Calculated properties

Q: What does r2SCAN meta-GGA give for Ni$_{2}$La$_{2}$O$_{5}$ (C2/c, #15)?
A: The maximum site-projected spin moment is 1.591 Bohr magnetons.

Task: estimate the r2SCAN+D3(BJ) result for a sheet of Pt$_{3}$VS$_{2}$Se$_{6}$.
Answer: maximum site-projected spin moment 1.288 Bohr magnetons

In experiments on CuSO4 (Pnma), the ordered moment is 1 μB (powder, for Cu, neutron diffraction).
Q: What does DFT-LDA give for chalcocyanite (CuSO$_{4}$) (remark: not the ground state; doubtful)?
A: The maximum site-projected spin moment is 0.015 Bohr magnetons.

Task: estimate the DFT-LDA result for the (110) surface of CsUAuSe3 (Cmcm) (4.0 Å film).
Answer: maximum site-projected spin moment 1.945 Bohr magnetons

Q: What does r2SCAN meta-GGA give for SnCr$_{2}$ZnO$_{6}$ (R3, #146)?
A: The maximum site-projected spin moment is 2.596 Bohr magnetons.

Q: What does HSE06 hybrid DFT give for BiNd$_{2}$Sb$_{3}$O$_{8}$I$_{2}$ (I4mm, #107)?
A: The maximum site-projected spin moment is 2.829 Bohr magnetons.

Task: estimate the PBEsol+SOC result for a (101) slab of U$_{2}$O$_{2}$Te (I4/mmm, #139) (d$_{slab}$ = 3.7 Å).
Answer: maximum site-projected spin moment 2.327 Bohr magnetons and largest single-atom μ$_{orb}$ (magnitude) 2.884 Bohr magnetons

Task: estimate the DFT (PBEsol) result for CmO (Fm-3m, #225) (remark: not the ground state).
Answer: maximum site-projected spin moment 6.058 Bohr magnetons

Q: What does DFT-LDA give for FeNa$_{2}$Se$_{2}$ (Ibam, #72) (remark: not the ground state)?
A: The maximum site-projected spin moment is 3.095 Bohr magnetons.

Q: What does rVV10 give for a sheet of Li2UBr6 (P-31c) (2 layers) (remark: not the ground state)?
A: The maximum site-projected spin moment is 1.940 Bohr magnetons.

Task: estimate the HSE06 hybrid DFT result for a (11-20) slab of NiCo$_{3}$Ru$_{2}$ (P3m1, #156) (d$_{slab}$ = 7.8 Å).
Answer: maximum site-projected spin moment 2.142 Bohr magnetons

Task: estimate the PBEsol+U result for MnSr$_{2}$Si$_{2}$O$_{7}$ (P-42$_{1}$m, #113).
Answer: maximum site-projected spin moment 4.588 Bohr magnetons

Q: What does DFT (PBEsol) give for MnKCO$_{3}$F (P-6c2, #188) (remark: not the ground state)?
A: The maximum site-projected spin moment is 4.242 Bohr magnetons.

Q: What does HSE12s give for CsCo2S2 (I4/mmm)?
A: The maximum site-projected spin moment is 2.345 Bohr magnetons.

Task: estimate the HISS result for a (100) slab of NiCuSrF$_{6}$ (C2, #5) (d$_{slab}$ = 10.8 Å).
Answer: maximum site-projected spin moment 1.808 Bohr magnetons

Q: What does r2SCAN meta-GGA give for Zr substituting for V in NbVO5 (Pnma) (1 in 4)?
A: The maximum site-projected spin moment is 0.209 Bohr magnetons.

Task: estimate the vdW-DF-cx result for a (100) film of MoCs$_{2}$OF$_{5}$ (around 10 Å thick, {110} surface in the parent cubic setting, substitutional Br on the outermost F sites).
Answer: maximum site-projected spin moment 0.804 Bohr magnetons

Q: What does DFT-LDA give for Sn incorporated on the Ti sublattice (Sn$_{\mathrm{Ti}}$) (next to 3 C and 3 N) in Mo$_{2}$Ti$_{2}$CN$_{3}$ (P3m1, #156) (substitution level 1/8)?
A: The maximum site-projected spin moment is 0.000 Bohr magnetons.

Task: estimate the HSE06 hybrid DFT result for NiMnCu$_{4}$Ge$_{2}$S$_{8}$ (Amm2, #38).
Answer: maximum site-projected spin moment 4.364 Bohr magnetons

Q: What does HSEsol give for a (010) slab of WHfMn$_{2}$O$_{8}$ (Cmmm, #65) (d$_{slab}$ = 3.5 Å) (remark: not the ground state)?
A: The maximum site-projected spin moment is 3.485 Bohr magnetons.

Q: What does DFT-LDA give for the (110) surface of Y2NiF8 (C2/m) (16.5 Å film)?
A: The maximum site-projected spin moment is 1.683 Bohr magnetons.

Task: estimate the HISS result for a (100) film of HfTiV2O8 (about 10 Å thick (on the ordered crystal's own axes), with S for the outermost O).
Answer: maximum site-projected spin moment 1.541 Bohr magnetons

Task: estimate the HSE12s result for a (11-20) slab of MoZnF$_{6}$ (R-3, #148) (d$_{slab}$ = 7.8 Å).
Answer: maximum site-projected spin moment 1.378 Bohr magnetons

Q: What does r2SCAN meta-GGA give for a (110) slab of Au$_{3}$V$_{2}$ (P4/nmm, #129) (d$_{slab}$ = 7.0 Å) (remark: not the ground state; doubtful)?
A: The maximum site-projected spin moment is 2.478 Bohr magnetons.